DFT results

According to rSCAN, NaLi₂Rh₃O₆ [C2/m] (remark: doubtful: it includes the strain energy of another functional's geometry) has a formation enthalpy of -1.43 eV/atom. According to PET-MAD-S 1.6 (machine-learned potential), ordered Sc₀.₅Al₀.₅N [P4̄m2] has a formation enthalpy of -1.66 eV/atom. According to PBEsol, ordered AlAs₀.₇₅P₀.₂₅ [P4̄3m] has a formation enthalpy of -0.46 eV/atom. According to PBEsol, Pt3Ga [I4/mcm] has a formation enthalpy of -0.46 eV/atom. As measured, Pt3Ga (Pm-3m) has a formation enthalpy of -165 kJ/mol (powder, direct synthesis calorimetry at 1373 K). According to PBE, NaAlSi [P4/nmm] has a formation enthalpy of -0.11 eV/atom. According to PET-OMAD-S (machine-learned potential), Hf₂TiB₆ [R3̄m] has a formation enthalpy of -1.05 eV/atom. According to PBEsol, B2 TaMo has a formation enthalpy of -0.19 eV/atom. At the PBEsol level, YLuCo₆B₄ [P6/mmm] shows a formation enthalpy of -0.58 eV/atom. According to PBE, shandite Rh3Sn2S2 [R-3m] has a formation enthalpy of -0.50 eV/atom. According to MS2, Li₂AgGe [F4̄3m] (remark: doubtful: it includes the strain energy of another functional's geometry) has a formation enthalpy of -0.32 eV/atom. According to PET-OMAD-S (machine-learned potential), rock-salt YSe has a formation enthalpy of -1.86 eV/atom. At the r2SCAN level, RuNbCN [R3m] shows a formation enthalpy of -0.40 eV/atom. According to LDA, Ti₂Mg [P6₃/mmc] (remark: doubtful: it includes the strain energy of another functional's geometry) has a formation enthalpy of 0.30 eV/atom. According to WC, RhNiAl2 [P4/mmm] (remark: doubtful: it includes the strain energy of another functional's geometry) has a formation enthalpy of -0.86 eV/atom. At the PBEsol level, InAl₂P₂As [P3m1] shows a formation enthalpy of -0.38 eV/atom. At the r2SCAN level, Zr₂RuC [P6₃/mmc] shows a formation enthalpy of -0.59 eV/atom.